DFT results

Compound; Space group; measured; Theory; Result
CoFeO2; P3m1; -; MACE-MPA-0 (machine-learned potential); lowest optical phonon at the zone centre (negative if imaginary) 47.49 cm⁻¹
beta-Ge3N4; P63/m; Ge3N4 (Fd-3m): refractive index 2.4 (Brillouin scattering combined with laser ultrasonics); DFT-PBEsol; "lowest optical phonon at the zone centre (negative if imaginary) 104.9 cm⁻¹; mean electronic relative permittivity 5.185; long-wavelength refractive index (mean over directions) 2.277; birefringence (extraordinary less ordinary index) 0.024"